Simulation summary

| Compound | Space group | Case | Method | Result | experimental value |
|---|---|---|---|---|---|
| LiSc3Rh4 | R-3m | - | DFT-r2SCAN | mass per unit volume 7.38 g/cm^3; energy above the convex hull of competing phases -3 meV per atom; crystal binding energy relative to isolated atoms 5.30 eV atom⁻¹; density of states at the Fermi energy 0.38 per eV per atom | - |
| rhombohedral Mg₄ZnSe₅ | R3m, #160 | - | Boltzmann equation in r²SCAN+rVV10 | fraction of the phonon thermal conductivity carried by interband tunneling at 300 K (r2SCAN BTE) 0.98 %; ratio of κL in the most conductive direction to that in the least conductive at 300 K (Boltzmann transport, r²SCAN) 1.39; lattice thermal conductivity along the least conductive direction at 300 K (BTE, r2SCAN) 10.80 W/m-K; ⟨Γ/ω⟩ (phonon BTE, r2SCAN, 300 K) 0.75 %; orientation-averaged phonon thermal conductivity at 300 K from r²SCAN Boltzmann transport calculations 13.62 W/m-K | - |
| tetragonal CaNiRuB₂ | I4̄m2, #119 | - | DFT-r2SCAN | ωp,mid/ωp,max (principal values) 1; α_sol (flat surface) 50 %; light transmittance τv of a layer of thickness 10 nm under daylight illumination 34 %; Q_LSP (−ε′/ε″) at 633 nm 0.00; optical reflectance for 633 nm light 46 %; reflectance contrast between polarisations at 633 nm 25 points | - |
| trigonal InSb₂Se₃ | P3̄m1, #164 | - | r²SCAN+rVV10 | mass per unit volume 5.99 g/cm^3; energy above the convex hull of competing phases 26 meV per atom; crystal binding energy relative to isolated atoms 3.11 eV atom⁻¹; density of states at the Fermi energy 0.01 per eV per atom | - |
| YRuGa2 | Pnma | - | DFT-PBEsol | E_form -0.59 eV atom⁻¹ | - |
| Fe5Ir4 | I4/mmm | - | DFT-r2SCAN | magnetic moment 0.00 μB/atom | - |
| cubic Fe₃Al | Fm3̄m, #225 | u: 2.5, j: 0.82, double counting: fixed, bands: r2scan, kelvin: 600 | r²SCAN+DMFT at 600 K with U = 2.5 eV, J = 0.82 eV and a fixed double counting, paramagnetic, with an assumed rate for phonons | electrical resistivity ρ of the paramagnetic phase at 600 K from DMFT 193 micro-ohm cm; paramagnetic DMFT Seebeck coefficient at 600 K -34.6 μV K⁻¹ | - |
| Zr4BN3 | Pm-3m | - | isotropic Eliashberg theory in r²SCAN | superconducting critical temperature Tc (isotropic Migdal–Eliashberg, r2SCAN, with any spin–orbit coupling correction) 4.9 K | - |
| BaSrMgTeO6 | F-43m | - | DFT-HSE06 | magnetic moment 0.00 μB/atom | - |
| rock-salt KCl | - | - | r²SCAN+rVV10 | theoretical energy gap 5.82 eV | band gap 8.4 eV (rocksalt) |
| hexagonal CoAl₆Si₂ | P6̄2m, #189 | - | Meep, on r²SCAN | extinction ratio of the wire grid at 193 nm 9.6 dB; wire grid polarizer transmission (193 nm) 29 % | - |
| orthorhombic LiCaNi₂Ge₂ | Pmn2₁, #31 | - | DFT-r2SCAN | E_form -0.47 eV atom⁻¹ | - |
| Zn2GeTe4 | I-42m | - | DFT-r2SCAN | volume 31.0 Å^3/atom | - |
| orthorhombic Y₂Co₂Zn | Immm, #71 | - | DFT-PBEsol | incompressibility 100 GPa | - |
| pirquitasite (Ag₂ZnSnS₄) | I4̄, #82 | - | DFT-r2SCAN | theoretical energy gap 0.96 eV | - |
| tetragonal MgZn₃S₄ | I4̄2m, #121 | temperature: 300 | r²SCAN+rVV10 | lattice contribution to the thermal conductivity at 300 K, maximized over direction (Boltzmann equation, r2SCAN functional) 19.75 W/m-K; isotropic average of the lattice thermal conductivity tensor at 300 K without isotopic disorder (phonon Boltzmann equation, r2SCAN meta-GGA) 20.56 W/m-K; proportion of heat-carrying phonon scattering due to four-phonon interactions in an r2SCAN BTE calculation at 300 K 13.5 %; Λ50 at 300 K (phonon BTE, r2SCAN) 283.9 nm; κph,a (300 K, r2SCAN BTE) 19.75 W/m-K; κL along b at 300 K (r2SCAN, phonon BTE) 19.75 W/m-K | - |
| monoclinic Co₄ZnGa₁₁ | P2/m, #10 | - | Boltzmann equation in the hybrid HSE06 | coherence fraction κC/κL at 300 K (HSE06, BTE) 11.66 %; average fractional linewidth Γ/ω at T = 300 K from the HSE06 phonon BTE 2.25 % | - |
| TbAu2Si2 | I4/mmm | - | DFT-r2SCAN | E_form -0.61 eV atom⁻¹ | - |
| monoclinic BaMo₂O₄(PO₄)₂ | P2₁/c, #14 | - | DFT-r2SCAN | volume 13.5 Å^3/atom | volume 13.28 Å³/atom (diffraction) |
| orthorhombic UMoC₂ | Pnma, #62 | - | r²SCAN, Reuss's bound at 300 K | Reuss bulk modulus KR at 300 K (r2SCAN) 229.2 GPa | - |
| trigonal AlSiTe₃ | P3̄1m, #162 | - | r²SCAN+rVV10, quasi-harmonic to first order | r2SCAN-calculated average linear thermal expansivity at T = 300 K 10.6 10⁻⁶/K; average linear thermal expansion coefficient from 300 to 1000 K calculated with r2SCAN 11.0 10⁻⁶/K; mode-averaged Grüneisen parameter at 300 K calculated with the r²SCAN functional 0.54; thermal pressure coefficient αK_T at 300 K calculated with r²SCAN 0.71 MPa/K | - |
| monoclinic Cu₂SiTe₃ | Cc, #9 | - | phonons at Γ and the response to a field (r²SCAN) | static dielectric constant used in AMSET 15.9; effective energy of the polar optical phonons 27 meV | - |
| monoclinic Sc₃Hf₂N₄ | C2/m, #12 | (101) surface | DFT-r2SCAN | work function 2.89 eV | - |
| monoclinic GaAlTe₃ | Cc, #9 | - | DFT-r2SCAN | incompressibility 26 GPa | - |